First-principles data

β-HGaO2 (Pmn21); HSE06@PBE; calculated band gap 4.58 eV [expt.: HGaO2 (α, orthorhombic, Pnma): optical gap = 5.27 eV (direct allowed, sol-gel film on quartz annealed at 300 C, UV-VIS absorption)]
(100)-oriented Al2Sc2YN5 surface (C2/m), 9.2-Å-thick slab; PBE; calculated band gap 0.21 eV
ordered Hf0.5Zr0.5SiO4 (I-4m2); HSE06@PBE; calculated band gap 7.12 eV
Mg2CdHg2S2Te3 (Cm), (010) surface, 8.7 Å film; LDA; calculated band gap 1.53 eV
LiGe2N3 (Cmc21); PBE; calculated band gap 3.02 eV [expt.: band gap = 4.16 eV]
Ga2AlNP2 (P3m1), (11-20) surface, 7.3 Å film; PBE+D3(BJ); calculated band gap 1.42 eV
AlGa2Li3SO5 (P1); PBEsol; calculated band gap 3.09 eV
(11-20)-oriented AlIn2PAs2 surface (P3m1), 4.2-Å-thick slab; PBE; calculated band gap 1.79 eV